First-principles data

formula  symmetry  case  observed  theory  remark  result
Mg2BVO6  R3, no. 146  -  -  rev-vdW-DF2  -  calculated smallest direct gap 3.020 eV
h-boron nitride  -  +2% (0001) biaxial strain  BN (hexagonal (h-BN), P63/mmc): smallest direct gap 6.4 eV (film, 300 K, photocurrent spectroscopy)  LDA  -  calculated smallest direct gap 3.273 eV
copper  -  -3% (110) biaxial strain  unstrained Cu (Fm-3m): volume 11.81 Å³/atom (diffraction)  EAM (force field)  -  volume 11.6 Å³ per atom
Ba2Fe4P3Br3  Amm2  -  -  PET-OMat-S (machine-learned potential)  -  bulk modulus 32 GPa
CdMnSeTe  I-4m2, no. 119  -  -  GGA-PBE  not the ground state  density 5.055 g/cm³; mean distance to the nearest neighbour 2.655 Å; lattice constant a 8.891 Å; lattice constant c 12.43 Å; mean distance from the Mn site to its 4 nearest neighbours 2.654 Å
Na3Li3CdBr8  C2/m, no. 12  -  -  PET-MAD-S 1.6 (machine-learned potential)  -  volume 25.2 Å³ per atom
ordered HgSe0.25S0.25Te0.5  P4/mmm, no. 123  -  -  LDA  -  formation energy -0.12 eV per atom
WGeSi  I4mm, no. 107  P = 6 GPa  -  r2SCAN+SOC  -  density of states within about 0.2 eV of the Fermi level 0.091 states/eV per atom